According to Boltzmann equation in r2SCAN+rVV10, S1 Se1 Si1 [P2<sub>1</sub>/c] has a relative coherence contribution to the lattice thermal conductivity at 300 K (BTE, r2SCAN) of 2.20 %, an anisotropy factor κ<sub>lat</sub>(max)/κ<sub>lat</sub>(min) at T = 300 K from the BTE with the r2SCAN meta-GGA of 6.94, a κ<sub>lat</sub> along the lowest-conductivity axis (T = 300 K, r2SCAN+rVV10) of 0.87 W/m-K, a r2SCAN+vdW average phonon linewidth-to-frequency ratio at 300 K of 1.0 % and a mean κ<sub>lat</sub> at T = 300 K obtained by solving the phonon Boltzmann equation with r2SCAN force constants of 3.30 W/m-K.
At the Boltzmann equation in r2SCAN level, NbCoSn [F-43m] shows a relative coherence contribution to the lattice thermal conductivity at 300 K (BTE, r2SCAN) of 0.53 %, an anisotropy factor κ<sub>lat</sub>(max)/κ<sub>lat</sub>(min) at T = 300 K from the BTE with the r2SCAN meta-GGA of 1.00, a r2SCAN BTE phonon thermal conductivity κ<sub>ph</sub> in the direction of poorest heat conduction at 300 K of 22.62 W/m-K, a mean fractional phonon linewidth ⟨Γ/ω⟩ at T = 300 K from r²SCAN of 0.6 % and a directionally averaged lattice contribution to the thermal conductivity at 300 K (DFT, r2SCAN) of 22.62 W/m-K. Experiment gives it a thermal conductivity of 10.8 W/(m K) (polycrystal, 95% dense, 295 K, less the electrons' part, laser flash).
At the Boltzmann equation in r2SCAN level, Ag1 In1 Te4 Zn2 [I-42m] shows a relative coherence contribution to the lattice thermal conductivity at 300 K (BTE, r2SCAN) of 2.26 %, an anisotropy factor κ<sub>lat</sub>(max)/κ<sub>lat</sub>(min) at T = 300 K from the BTE with the r2SCAN meta-GGA of 1.07, a r2SCAN BTE phonon thermal conductivity κ<sub>ph</sub> in the direction of poorest heat conduction at 300 K of 3.63 W/m-K, a ⟨Γ/ω⟩ (phonon BTE, r2SCAN, 300 K) of 1.68 % and a directionally averaged lattice contribution to the thermal conductivity at 300 K (DFT, r2SCAN) of 3.8 W/m-K.
According to Boltzmann equation in r2SCAN+rVV10, O7 Te3 Tl2 [P-1] (remark: relaxed again to a volume 11% smaller than its try's) has a relative coherence contribution to the lattice thermal conductivity at 300 K (BTE, r2SCAN) of 39.58 % and a ⟨Γ/ω⟩ (phonon BTE, r2SCAN, 300 K) of 4.78 %.
At the Boltzmann equation in r2SCAN level, wurtzite-stannite CZGeS [Pmn2<sub>1</sub>] shows a relative coherence contribution to the lattice thermal conductivity at 300 K (BTE, r2SCAN) of 2.00 %, an anisotropy factor κ<sub>lat</sub>(max)/κ<sub>lat</sub>(min) at T = 300 K from the BTE with the r2SCAN meta-GGA of 1.21, a r2SCAN BTE phonon thermal conductivity κ<sub>ph</sub> in the direction of poorest heat conduction at 300 K of 7.67 W/m-K, a ⟨Γ/ω⟩ (phonon BTE, r2SCAN, 300 K) of 2.61 % and a directionally averaged lattice contribution to the thermal conductivity at 300 K (DFT, r2SCAN) of 8.65 W/m-K.
At the Boltzmann equation in r2SCAN+rVV10 level, Cd1 Cs1 Se3 Sm1 [Cmcm] shows a relative coherence contribution to the lattice thermal conductivity at 300 K (BTE, r2SCAN) of 6.63 %, a κ<sub>lat</sub> anisotropy (most conductive over least conductive direction) at T = 300 K in r2SCAN with a dispersion correction of 3.33, a κ<sub>lat</sub> along the lowest-conductivity axis (T = 300 K, r2SCAN+rVV10) of 0.57 W/m-K, a r2SCAN+vdW average phonon linewidth-to-frequency ratio at 300 K of 1.9 % and a mean κ<sub>lat</sub> at T = 300 K obtained by solving the phonon Boltzmann equation with r2SCAN force constants of 1.22 W/m-K.
According to Boltzmann equation in r2SCAN, lutetium tellurate [P4<sub>2</sub>/mnm] has a relative coherence contribution to the lattice thermal conductivity at 300 K (BTE, r2SCAN) of 2.00 %, a ⟨Γ/ω⟩ (phonon BTE, r2SCAN, 300 K) of 1.30 % and a mean κ<sub>lat</sub> at T = 300 K obtained by solving the phonon Boltzmann equation with r2SCAN force constants of 14.10 W/m-K.
At the Boltzmann equation in r2SCAN level, Cu2 In2 Mg1 S5 [Cm] shows a relative coherence contribution to the lattice thermal conductivity at 300 K (BTE, r2SCAN) of 3.00 %, a maximum-to-minimum directional phonon thermal conductivity ratio at 300 K from the r²SCAN functional of 1.22, a r2SCAN phonon thermal conductivity κ<sub>ph</sub> in the direction of poorest heat conduction at 300 K of 5.11 W/m-K, a mean fractional phonon linewidth ⟨Γ/ω⟩ at T = 300 K from r²SCAN of 2.9 % and a mean κ<sub>lat</sub> at T = 300 K obtained by solving the phonon Boltzmann equation with r2SCAN force constants of 5.53 W/m-K.
At the Boltzmann equation in r2SCAN level, Hg1 Mg1 S2 [P-4m2] shows a relative coherence contribution to the lattice thermal conductivity at 300 K (BTE, r2SCAN) of 4.06 %, an anisotropy factor κ<sub>lat</sub>(max)/κ<sub>lat</sub>(min) at T = 300 K from the BTE with the r2SCAN meta-GGA of 2.21, a r2SCAN BTE phonon thermal conductivity κ<sub>ph</sub> in the direction of poorest heat conduction at 300 K of 1.39 W/m-K, a ⟨Γ/ω⟩ (phonon BTE, r2SCAN, 300 K) of 4.11 % and a mean κ<sub>lat</sub> at T = 300 K obtained by solving the phonon Boltzmann equation with r2SCAN force constants of 2.51 W/m-K.
At the Boltzmann equation in r2SCAN+rVV10 level, As1 In1 Se1 [Pnma] shows a relative coherence contribution to the lattice thermal conductivity at 300 K (BTE, r2SCAN) of 1.54 %, an anisotropy factor κ<sub>lat</sub>(max)/κ<sub>lat</sub>(min) at T = 300 K from the BTE with the r2SCAN meta-GGA of 11.68, a r2SCAN BTE phonon thermal conductivity κ<sub>ph</sub> in the direction of poorest heat conduction at 300 K of 0.92 W/m-K, a ⟨Γ/ω⟩ (phonon BTE, r2SCAN, 300 K) of 1.40 %, a mean κ<sub>lat</sub> at T = 300 K obtained by solving the phonon Boltzmann equation with r2SCAN force constants of 5.29 W/m-K and an average lattice thermal conductivity at 300 K for a grain size of 20 nm (r2SCAN+rVV10) of 1.8 W/m-K.
At the Boltzmann equation in r2SCAN+rVV10 level, Ge1 In1 Se1 [R-3m] shows a relative coherence contribution to the lattice thermal conductivity at 300 K (BTE, r2SCAN) of 0.37 %, a r2SCAN BTE phonon thermal conductivity κ<sub>ph</sub> in the direction of poorest heat conduction at 300 K of 1.93 W/m-K and a ⟨Γ/ω⟩ (phonon BTE, r2SCAN, 300 K) of 0.59 %.
According to Boltzmann equation in r2SCAN, Ag1 Ga1 S4 Sn1 [I-4] has a relative coherence contribution to the lattice thermal conductivity at 300 K (BTE, r2SCAN) of 2.63 %, an anisotropy factor κ<sub>lat</sub>(max)/κ<sub>lat</sub>(min) at T = 300 K from the BTE with the r2SCAN meta-GGA of 1.06, a r2SCAN BTE phonon thermal conductivity κ<sub>ph</sub> in the direction of poorest heat conduction at 300 K of 2.49 W/m-K, a ⟨Γ/ω⟩ (phonon BTE, r2SCAN, 300 K) of 1.65 %, a mean κ<sub>lat</sub> at T = 300 K obtained by solving the phonon Boltzmann equation with r2SCAN force constants of 2.53 W/m-K and a direction-averaged κ<sub>L</sub> (r2SCAN, 300 K, 20 nm grains) of 0.92 W/m-K.
At the Boltzmann equation in r2SCAN level, Cu2ZnGeSeS3 [Cm] shows a relative coherence contribution to the lattice thermal conductivity at 300 K (BTE, r2SCAN) of 1.76 %, an anisotropy factor κ<sub>lat</sub>(max)/κ<sub>lat</sub>(min) at T = 300 K from the BTE with the r2SCAN meta-GGA of 1.18, a r2SCAN BTE phonon thermal conductivity κ<sub>ph</sub> in the direction of poorest heat conduction at 300 K of 6.72 W/m-K, a ⟨Γ/ω⟩ (phonon BTE, r2SCAN, 300 K) of 2.40 % and a directionally averaged lattice contribution to the thermal conductivity at 300 K (DFT, r2SCAN) of 7.19 W/m-K.
According to Boltzmann equation in r2SCAN+rVV10, As1 Ba3 P2 [P-62m] has a relative coherence contribution to the lattice thermal conductivity at 300 K (BTE, r2SCAN) of 6.93 %, an anisotropy factor κ<sub>lat</sub>(max)/κ<sub>lat</sub>(min) at T = 300 K from the BTE with the r2SCAN meta-GGA of 1.05, a r2SCAN BTE phonon thermal conductivity κ<sub>ph</sub> in the direction of poorest heat conduction at 300 K of 1.82 W/m-K, a ⟨Γ/ω⟩ (phonon BTE, r2SCAN, 300 K) of 2.71 % and a mean κ<sub>lat</sub> at T = 300 K obtained by solving the phonon Boltzmann equation with r2SCAN force constants of 1.88 W/m-K.
At the Boltzmann equation in r2SCAN level, cubic double perovskite barium magnesium tungstate shows a relative coherence contribution to the lattice thermal conductivity at 300 K (BTE, r2SCAN) of 4.11 %, an anisotropy factor κ<sub>lat</sub>(max)/κ<sub>lat</sub>(min) at T = 300 K from the BTE with the r2SCAN meta-GGA of 1.00, a r2SCAN BTE phonon thermal conductivity κ<sub>ph</sub> in the direction of poorest heat conduction at 300 K of 7.60 W/m-K, a ⟨Γ/ω⟩ (phonon BTE, r2SCAN, 300 K) of 1.56 % and a directionally averaged lattice contribution to the thermal conductivity at 300 K (DFT, r2SCAN) of 7.6 W/m-K.
According to Boltzmann equation in r2SCAN, aluminium monoxycarbide [R-3m] has a relative coherence contribution to the lattice thermal conductivity at 300 K (BTE, r2SCAN) of 2.80 %, an anisotropy factor κ<sub>lat</sub>(max)/κ<sub>lat</sub>(min) at T = 300 K from the BTE with the r2SCAN meta-GGA of 1.24, a r2SCAN BTE phonon thermal conductivity κ<sub>ph</sub> in the direction of poorest heat conduction at 300 K of 14.71 W/m-K, a ⟨Γ/ω⟩ (phonon BTE, r2SCAN, 300 K) of 1.44 % and a directionally averaged lattice contribution to the thermal conductivity at 300 K (DFT, r2SCAN) of 15.89 W/m-K.
According to Boltzmann equation in r2SCAN, CrP2O7 [P21] has a relative coherence contribution to the lattice thermal conductivity at 300 K (BTE, r2SCAN) of 8.19 % and a ⟨Γ/ω⟩ (phonon BTE, r2SCAN, 300 K) of 1.58 %.
At the Boltzmann equation in r2SCAN level, Nb8 O14 Sr1 [Pbam] shows a relative coherence contribution to the lattice thermal conductivity at 300 K (BTE, r2SCAN) of 15.03 %, an anisotropy factor κ<sub>lat</sub>(max)/κ<sub>lat</sub>(min) at T = 300 K from the BTE with the r2SCAN meta-GGA of 1.76, a r2SCAN BTE phonon thermal conductivity κ<sub>ph</sub> in the direction of poorest heat conduction at 300 K of 2.87 W/m-K, a ⟨Γ/ω⟩ (phonon BTE, r2SCAN, 300 K) of 1.64 % and a mean κ<sub>lat</sub> at T = 300 K obtained by solving the phonon Boltzmann equation with r2SCAN force constants of 3.61 W/m-K.
According to Boltzmann equation in r2SCAN, scandium tellurate [P321] has a relative coherence contribution to the lattice thermal conductivity at 300 K (BTE, r2SCAN) of 7.38 %, an anisotropy factor κ<sub>lat</sub>(max)/κ<sub>lat</sub>(min) at T = 300 K from the BTE with the r2SCAN meta-GGA of 1.14, a r2SCAN BTE phonon thermal conductivity κ<sub>ph</sub> in the direction of poorest heat conduction at 300 K of 6.92 W/m-K, a ⟨Γ/ω⟩ (phonon BTE, r2SCAN, 300 K) of 1.31 %, a mean κ<sub>lat</sub> at T = 300 K obtained by solving the phonon Boltzmann equation with r2SCAN force constants of 7.24 W/m-K and a direction-averaged κ<sub>L</sub> (r2SCAN, 300 K, 20 nm grains) of 2.58 W/m-K.
According to Boltzmann equation in r2SCAN, barium indium niobate [Fm-3m] has a relative coherence contribution to the lattice thermal conductivity at 300 K (BTE, r2SCAN) of 7.21 %, an anisotropy factor κ<sub>lat</sub>(max)/κ<sub>lat</sub>(min) at T = 300 K from the BTE with the r2SCAN meta-GGA of 1.00, a r2SCAN phonon thermal conductivity κ<sub>ph</sub> in the direction of poorest heat conduction at 300 K of 5.65 W/m-K, a ⟨Γ/ω⟩ (phonon BTE, r2SCAN, 300 K) of 2.47 % and a mean κ<sub>lat</sub> at T = 300 K obtained by solving the phonon Boltzmann equation with r2SCAN force constants of 5.65 W/m-K.
According to Boltzmann equation in r2SCAN+rVV10, Br1 Nb1 Te4 [C2/c] has a relative coherence contribution to the lattice thermal conductivity at 300 K (BTE, r2SCAN) of 5.53 %, an anisotropy factor κ<sub>lat</sub>(max)/κ<sub>lat</sub>(min) at T = 300 K from the BTE with the r2SCAN meta-GGA of 6.79, a r2SCAN BTE phonon thermal conductivity κ<sub>ph</sub> in the direction of poorest heat conduction at 300 K of 0.57 W/m-K, a ⟨Γ/ω⟩ (phonon BTE, r2SCAN, 300 K) of 2.19 % and a mean κ<sub>lat</sub> at T = 300 K obtained by solving the phonon Boltzmann equation with r2SCAN force constants of 1.89 W/m-K.
According to Boltzmann equation in r2SCAN+rVV10, Al2 As1 Sb1 [I-42d] has a relative coherence contribution to the lattice thermal conductivity at 300 K (BTE, r2SCAN) of 0.51 %, an anisotropy factor κ<sub>lat</sub>(max)/κ<sub>lat</sub>(min) at T = 300 K from the BTE with the r2SCAN meta-GGA of 1.08, a r2SCAN BTE phonon thermal conductivity κ<sub>ph</sub> in the direction of poorest heat conduction at 300 K of 39.50 W/m-K, a ⟨Γ/ω⟩ (phonon BTE, r2SCAN, 300 K) of 0.24 % and a mean phonon thermal conductivity κ<sub>ph</sub> at 300 K calculated using r2SCAN with van der Waals corrections of 41.71 W/m-K.
At the Boltzmann equation in r2SCAN level, Hg3 Mg1 S4 [P-43m] shows a relative coherence contribution to the lattice thermal conductivity at 300 K (BTE, r2SCAN) of 27.14 %, an anisotropy factor κ<sub>lat</sub>(max)/κ<sub>lat</sub>(min) at T = 300 K from the BTE with the r2SCAN meta-GGA of 1.00, a r2SCAN BTE phonon thermal conductivity κ<sub>ph</sub> in the direction of poorest heat conduction at 300 K of 0.63 W/m-K, a ⟨Γ/ω⟩ (phonon BTE, r2SCAN, 300 K) of 7.23 % and a directionally averaged lattice contribution to the thermal conductivity at 300 K (DFT, r2SCAN) of 0.635 W/m-K.
At the Boltzmann equation in r2SCAN level, Ba2 Ge2 Te5 [Pna2<sub>1</sub>] shows a relative coherence contribution to the lattice thermal conductivity at 300 K (BTE, r2SCAN) of 20.35 %, an anisotropy factor κ<sub>lat</sub>(max)/κ<sub>lat</sub>(min) at T = 300 K from the BTE with the r2SCAN meta-GGA of 1.12, a r2SCAN BTE phonon thermal conductivity κ<sub>ph</sub> in the direction of poorest heat conduction at 300 K of 0.62 W/m-K, a ⟨Γ/ω⟩ (phonon BTE, r2SCAN, 300 K) of 1.81 % and a directionally averaged lattice contribution to the thermal conductivity at 300 K (DFT, r2SCAN) of 0.65 W/m-K.